Crystal  Symmetry  Case  lab value  Functional  Volume [Å^3/atom]
zincblende indium(III) phosphide  -  under biaxial strain of -1% in the (001) plane  unstrained InP (F-43m): volume 25.27 Å³/atom (diffraction)  PBE+D4  25.3
B1 In2 Sb3  Imm2, #44  -  -  PET-MAD-S 1.6 (machine-learned potential)  28.3
SnGe3S4  Pm  +1% uniaxial strain along [100]  -  PET-OMAD-S (machine-learned potential)  20.9
nitratine (sodium nitrate)  R-3c, #167  -  volume 12.48 Å³/atom (293 K, diffraction)  r²SCAN  12.0